According to r2SCAN meta-GGA, GaAlO3 (space group R3m) (temperature: 300, carriers: electrons, doping: 19) has an AMSET-calculated n-type mobility at 300 K along the axis with the second-highest mobility of 208 cm² V⁻¹ s⁻¹, a ratio of POP to total scattering rate for electrons in the pristine crystal at T = 300 K of 95 %, an inverse electron lifetime due to polar phonons in the impurity-free crystal at 300 K of 26.4 per ps, an electron mobility at n = 10¹⁹ cm⁻³ and 300 K (AMSET) of 139 cm² V⁻¹ s⁻¹, a σ (AMSET, n_e = 10¹⁹ cm⁻³, T = 300 K) of 222 S/cm and a zT_max (n-type, 300 K, assumed κ_lat) of 0.10.

At the r2SCAN+rVV10 level, SnAs2Se4 (space group R-3m) shows a formation energy per atom of -0.17 eV atom⁻¹.

At the r2SCAN+rVV10 level, LuNiAs (space group F-43m) (remark: without LO-TO splitting) shows a highest optical phonon frequency at Γ of 202 cm-1.

According to HSE06 hybrid DFT, 3C-AlN has a cell volume per atom of 10.4 Å^3/atom. Measurements on AlN (P63mc) find a volume of 10.43 Å³/atom (diffraction).

According to r2SCAN meta-GGA, YbAg5 (space group F-43m) has an elastic modulus of 71 GPa.

At the r2SCAN meta-GGA level, LaZn5 (space group P6/mmm) shows a mass per unit volume of 7.22 g/cm3 and a DOS(E_F) of 0.35 per eV per atom.

According to evGW0 from r2SCAN, Li2CdBr4 (space group Pmn2_1) has a smallest direct gap from eigenvalue self-consistent GW0 of 6.28 eV.

At the DFT (PBE) level, Zr3Os (space group Fm-3m) shows a current spin polarisation (positive for majority spin) of 0.0 %.

According to r2SCAN+rVV10, K3BC2N2 (space group Imm2) (species: O2) has an energy release (−ΔE) on reactive uptake of O2 of 9.16 eV per molecule and a first-step O2 uptake by mass of 12.3 %.

At the r2SCAN meta-GGA level, NaMgAs (space group P4/nmm) shows a mass per unit volume of 2.96 g/cm3, a decomposition energy (negative if stable) of -96 meV per atom and a cohesive energy per atom of 2.68 eV atom⁻¹.

According to r2SCAN, from the optical spectrum, SrPd2Cd2 (space group I4/mmm) has a free-carrier plasma frequency ω_p of 4.94 eV.

At the HSE06 hybrid DFT level, SbCl3 (space group P6_3/mmc) shows a computed E_gap of 3.43 eV.

At the r2SCAN+rVV10 level, Li2SiP2 (space group Cc) shows a cell volume per atom of 17.0 Å^3/atom.

At the r2SCAN meta-GGA level, La4O4Se3 (space group Amm2) (remark: without LO-TO splitting) shows a highest optical phonon frequency at Γ of 471 cm-1.

According to r2SCAN meta-GGA, Hg3Tl7 (space group P6_3mc) has a formation energy per atom of 0.01 eV atom⁻¹.

According to HSE06 hybrid DFT, ThSe3 (space group P2_1/m) has a computed E_gap of 1.92 eV.

At the r2SCAN+rVV10 level, RhBi2 (space group C2/m) shows a mass per unit volume of 11.49 g/cm3, a cohesive energy per atom of 3.78 eV atom⁻¹ and a DOS(E_F) of 0.434 per eV per atom. In experiments on RhBi2 (α, P21/c), the density is 12.06 g/cm³ (powder, 293 K, annealed at 250 C, immersion in CCl4).

At the r2SCAN meta-GGA level, RbB3O5 (space group I-4) shows a net spin moment of 0.00 μ_B/atom.

At the r2SCAN meta-GGA level, CsCl-type YCu shows an energy width ΔE of the transparent range above the lowest plasmon resonance of 0.03 eV, a width of the photon-energy range with indefinite permittivity of 0.00 eV, a chroma C* of 6, a color coordinate L* of 68, a color coordinate a* of 2 and a CIELAB yellow-blue coordinate b* of 5.

According to G0W0 from r2SCAN (with r2SCAN's spin-orbit coupling added), Hg2SO4 (space group P2/c) has a computed direct bandgap E_g,dir (G0W0 with SOC) of 4.95 eV and a computed offset of the smallest direct gap above the band gap in G0W0 with SOC of 0.97 eV.

According to r2SCAN, from the optical spectrum, NaBa2Au3 (space group P-3m1) has a free-carrier plasma frequency ω_p of 3.94 eV.

According to an optimally tuned hybrid with spin-orbit coupling, InSeI (space group R3m) has a computed E_gap of 1.55 eV.

According to r2SCAN meta-GGA, PbF2 (space group Fm-3m) has a computed volume deformation potential a_V of the bandgap of 0.37 eV, a pressure coefficient of the energy gap (dE_g/dp) of -4.8 meV per GPa and a computed change in the minimum direct gap per unit volumetric strain of 0.25 eV.

According to r2SCAN+rVV10, Cs2K7O3I3 (space group P4/mmm) (remark: without LO-TO splitting) has a highest optical phonon frequency at Γ of 320 cm-1.

According to r2SCAN+rVV10, LuAgCd3Se5 (space group P3m1) has a computed E_gap of 1.07 eV.

According to DFT (PBEsol), CaB3C3 (space group P-62m) has a mass per unit volume of 2.18 g/cm3 and a DOS(E_F) of 0.28 per eV per atom.

According to DFT (PBEsol), BaAcSb (space group I4/mmm) has an electrical resistivity at 300 K of 96.5 micro-ohm cm.

At the r2SCAN+rVV10 level, NaZn2Bi2 (space group I4/mmm) shows a computed E_gap of 0.00 eV.

According to HSE06 hybrid DFT, CsClF (space group I4/mmm) has a net spin moment of 0.00 μ_B/atom.

According to r2SCAN+rVV10, Sr2Ge (space group Fm-3m) has an electron DOS mass of 1.32 m_0, a smallest principal value of the conduction-band effective mass tensor of 0.65 m_0, a m*_e along the heaviest axis of 0.65 m_0, an interband spacing to the next-higher band at the electron band edge of 1.39 eV, a hole DOS mass of 5.22 m_0 and a hole effective mass in the lightest direction of 1.52 m_0.

At the r2SCAN+U level, Cr3O4 (space group I4_1/amd) (remark: the magnetic order is undecided) shows a largest site-resolved magnetic moment of 3.02 Bohr magnetons and a saturation magnetization of 0.00 T.

According to r2SCAN meta-GGA, Ti3Tc (space group Immm) has a mass per unit volume of 6.23 g/cm3, a cohesive energy per atom of 5.40 eV atom⁻¹ and a DOS(E_F) of 1.03 per eV per atom.